Calculated properties

Formula & Symmetry & Method & Remark & Result & experiment \\
\hline
In$_7$Mg$_5$La & Imm2 & r2SCAN meta-GGA & - & shear modulus 19.2 GPa; tensile modulus 50.7 GPa; ν 0.32; volumetric mass density 5.56 g/cm^3; bulk modulus under hydrostatic loading 46.6 GPa; universal anisotropic index 0.40 & - \\
Bi$_3$CeRb$_3$S$_8$ & R$\bar{3}$m & r2SCAN+rVV10 & - & E_above_hull 18 meV per atom; cohesive energy of the solid 3.75 eV/atom; volumetric mass density 4.72 g/cm^3; SOC-corrected formation energy -1.077 eV/atom & - \\
CoTi$_2$Zr & Pnma & r2SCAN meta-GGA & - & electronic density of states at the Fermi level N(E$_F$) 0.98 per eV per atom & - \\
C12H9Cl3INO & P-1 & r2SCAN+rVV10 & - & electron effective mass along a direction 12° from [1$\bar{1}$1] 3.9 m_0; CB effective mass m$_e$* at 23° from the a* direction 7.3 m_0; m$_e$* at 14° from b 17 m_0 & - \\
MnMoTa$_2$ & Pmma & r2SCAN meta-GGA & - & d$_{NN}$(Ta–Mn) 2.61 Å; d$_{NN}$(Ta–Mo) 2.72 Å & - \\
V3SiC2 & P63/mmc & r2SCAN meta-GGA & - & stiffness coefficient c$_{11}$ 370 GPa; stiffness coefficient c$_{12}$ 134 GPa; stiffness coefficient c$_{13}$ 186 GPa; stiffness coefficient c$_{33}$ 389 GPa; stiffness coefficient c$_{44}$ 178 GPa & - \\
TbNd$_2$Cs$_3$Te$_6$ & C2/m & r2SCAN+rVV10 shifted to the HSE06 gap & 4f levels left out & calculated energy difference ΔE (absorption onset minus band gap) 0.76 eV; optical absorption edge at 10 μm⁻¹ (direct transitions only) 2.74 eV; 589 nm absorption coefficient due to k-conserving transitions 0.00 per μm; photovoltaic efficiency limit of a 0.5 μm film from direct optical transitions 6.7 % & - \\
Sn$_2$Ag$_{14}$Se$_9$ & P$\bar{1}$ & r2SCAN meta-GGA & - & E_above_hull 86 meV per atom; cohesive energy of the solid 2.89 eV/atom; volumetric mass density 6.98 g/cm^3; SOC-corrected formation energy -0.110 eV/atom & - \\
K2NaUBr8 & P2/m & r2SCAN+U & - & magnetic moment on the uranium atom 1.26 Bohr magnetons & - \\
LaPtIn6 & P4/mmm & r2SCAN meta-GGA & - & resistivity × MFP, worst axis 30.1 ×10⁻¹⁶ Ω m² & - \\
NpScK$_2$Se$_4$ & P2/m & r2SCAN+rVV10 shifted to the HSE06 gap & - & index of refraction at 589 nm almost perpendicular to the ab-plane 2.35; real part of the refractive index at 589 nm with the electric field 3° off the a axis 3.08; real part of the refractive index for E ∥ b at 589 nm 3.19 & - \\
Au$_4$Mg$_2$LaCa & R$\bar{3}$m & r2SCAN meta-GGA & - & stiffness coefficient c$_{11}$ 114 GPa; stiffness coefficient c$_{12}$ 52.6 GPa; stiffness coefficient c$_{13}$ 44.0 GPa; stiffness coefficient c$_{33}$ 61.4 GPa; stiffness coefficient c$_{44}$ 25.6 GPa; stiffness coefficient c$_{14}$ -2.6 GPa & - \\
ordered TiTa$_{0.5}$Nb$_{0.5}$ & F$\bar{4}$3m & r2SCAN+SOC & - & orbital moment μ$_L$ of Ta for spins parallel to the a axis -0.021 Bohr magnetons; orbital moment μ$_L$ of Nb for spins parallel to the a axis -0.024 Bohr magnetons & - \\
SnAu$_3$Y$_2$ & Pmm2 & r2SCAN meta-GGA & - & Drude plasma frequency 4.32 eV; r.m.s. Fermi speed 6.01 ×10⁵ m/s; ρ$_0$ × λ 17.0 ×10⁻¹⁶ Ω m²; minimum plasma frequency 3.08 eV; highest plasma frequency ω$_p$ in any direction 5.54 eV; ρ$_{0λ}$ along the best axis 11.0 ×10⁻¹⁶ Ω m² & - \\
Al$_4$PtPd$_3$Ca$_2$ & P$\bar{4}$m2 & r2SCAN meta-GGA & - & absorption cross section per unit volume of a small sphere in water from 400 to 700 nm 34 μm²/μm³; absorption cross section per unit volume of a small sphere in water from 700 to 1350 nm 3.1 μm²/μm³ & - \\
TaBiO$_4$ & Cm & HSE06 hybrid DFT & - & calculated band-gap energy 4.2 eV & TaBiO4 (P-1): band gap = 2.77 eV (powder, UV-visible diffuse reflectance) \\